Computed values

| formula | symmetry | case | expt. | functional | remark | result |
|---|---|---|---|---|---|---|
| Na2Al2As3 | P21/c | +2.4% biaxial strain in the (010) plane, other dimensions held | - | PET-MAD-S 1.6 (machine-learned potential) | - | strain energy Es 6.489 meV atom⁻¹; ⟨σ∥⟩ (tension positive) 1.784 GPa |
| Ge5STe4 | Imm2 | - | - | HSE06 | - | calculated minimum direct band gap 0.726 eV |
| TaS2 (tantalum disulphide) | - | 2D slab, +2.4% uniaxial strain in its plane, at right angles to a shortest lattice vector | - | WC | - | workfunction 6.1 eV |
| La2PdZnO6 | R-3, #148 | - | - | PBEsol+DMFT | - | long-time d-shell moment in the paramagnet (maximum over sites) 0.000 Bohr magnetons; largest equal-time local magnetic moment of any d shell 1.107 Bohr magnetons |
| B4P3Bi | I-42m, #121 | - | - | GFN1-xTB (tight binding) | - | C44 133.5 GPa; ν (Hill average) 0.186; vL (polycrystal) 7.454 km s⁻¹; S-wave velocity of the polycrystalline material 4.628 km s⁻¹; Debye temperature from elastic constants 636.8 K |
| Ir6LiAl5 | Cmmm, #65 | - | - | PBEsol | - | average volume per atom 13 Å3/atom |
| PtNi3 | I4/mmm, #139 | spins alternating (100) planes | Ni0.75Pt0.25 (alloy): saturation moment per atom = 0.44 μB | LDA | - | magnetic moment 0.0 μB per atom |
| B2 CoFe | Pm-3m | +1.5% biaxial strain in the (110) plane | unstrained CoFe (ordered CsCl type, Pm-3m): ordered moment = 3.05 μB (for Fe, approximate) | HSEsol | - | DOS near EF (about ±0.2 eV) 0.155 states/eV per atom; degree of spin polarisation around EF 51.00 %; highest spin moment of any atom 3.294 Bohr magnetons |
| chalcopyrite silver aluminium diselenide | - | -1% uniaxial strain along [001] | unstrained AgAlSe2 (I-42d): band gap = 2.7 eV (powder, diffuse reflectance) | HSE03 | - | calculated minimum direct band gap 2.130 eV; median optical transition energy E_med 6.264 eV |
| C7H7N5O2S | P-1, #2 | at 3 GPa | C7H7N5O2S (P-1) at ambient pressure: volume = 10.99 Å³/atom (296 K, diffraction) | rVV10 | - | average volume per atom 9 Å3/atom |
| Cd5Zn3S7Te | Cm | - | - | Stillinger-Weber (force field) | - | bulk modulus 66 GPa |
| Ca2ScTaO6 | P4/mmm, #123 | - | - | MS2 | doubtful: it includes the strain energy of another functional's geometry | ΔHf -3.2 eV/atom |
| magnesium aluminium oxide spinel | - | +1.5% uniaxial strain along [111], other dimensions held | - | r2SCAN | doubtful: the k-mesh, or the interpolation on it, may be too coarse | E_onset (α = 10 μm⁻¹) 6.571 eV |
| HfZrPd12In2 | I4/mmm, #139 | - | - | r2SCAN | - | average volume per atom 16 Å3/atom |
| C7H4BrNS | P2_1, #4 | at 3 GPa | - | HSE06+D3 | - | distance from Br to its farthest first-shell neighbor 1.882 Å; volume strain εV -17.09 % |
| Ti2Ir2Co2ZnAl | P-4m2, #115 | - | - | r2SCAN+rVV10 | - | magnetic moment 0.1 μB per atom |
| Pd3ZnO6 | Cmmm, #65 | - | - | HSE06 | - | distance from O to its farthest first-shell neighbor 2.163 Å |
| C3H5NTe2 | P-1, #2 | - | - | rVV10 | doubtful | harmonic mean of the directional hole effective masses 2.167 mₑ |
| Pd4Ag2ZnCd | P4/mmm, #123 | - | - | r2SCAN | - | average volume per atom 16 Å3/atom |
| LiNbO3-type ZnGeO3 | R3c | - | - | LDA | - | calculated minimum direct band gap 1.785 eV |
| MnSTe | F-43m, #216 | - | - | r2SCAN | - | bulk modulus 67 GPa |
| Sc5CoGa4 | P4/mmm | -1% biaxial strain in the (001) plane | - | PBEsol | - | unit-cell edge length a 3.170 Å; lattice constant c 17.29 Å; D_calc 5.379 g/cm3; ⟨dNN⟩ 2.814 Å; shortest Ga–neighbor distance in the first coordination shell 2.862 Å; distance from Ga to its farthest first-shell neighbor 3.596 Å |
| NbVTi2O8 | C222, #21 | on the lattice of NbWTi2O8 | - | PBEsol | - | DOS near EF (about ±0.4 eV) 0.344 states/eV per atom; degree of spin polarisation around EF 70.79 %; highest spin moment of any atom 1.367 Bohr magnetons |
| Rb2O8IBr | I-4m2, #119 | - | - | LDA | doubtful: it includes the strain energy of another functional's geometry | ΔHf -0.7 eV/atom |
| Ti5BSn3 | P63/mcm | - | - | SevenNet-0 (machine-learned potential) | - | average volume per atom 17 Å3/atom |
| Mn4GaGe3 | R3, #146 | +3.6% biaxial strain in the (10-10) plane | - | PBEsol | - | magnetic moment 0.9 μB per atom |
| FrLiHgTe2 | I-4m2, #119 | - | - | SCAN | - | ΔHf -0.9 eV/atom |
| Mg6NiGa2 | P-62m, #189 | - | - | r2SCAN | doubtful | DOS near EF (about ±0.2 eV) 0.351 states/eV per atom |
| USrO4 | R-3m | - | - | PBEsol | - | harmonic mean of the directional hole effective masses 1.370 mₑ |
| Sc3Zn4Si2 | P-62m | - | - | r2SCAN+SOC | - | average volume per atom 16 Å3/atom |
| Sn2TiS3Te3 | P3m1, #156 | - | - | SCAN | doubtful: it includes the strain energy of another functional's geometry | ΔHf -0.5 eV/atom |
| Ba2PtAl | R3m | - | - | WC | - | DOS near EF (about ±0.2 eV) 1.051 states/eV per atom; mean magnitude of the group velocity on the Fermi surface 2.923 10⁵ m/s |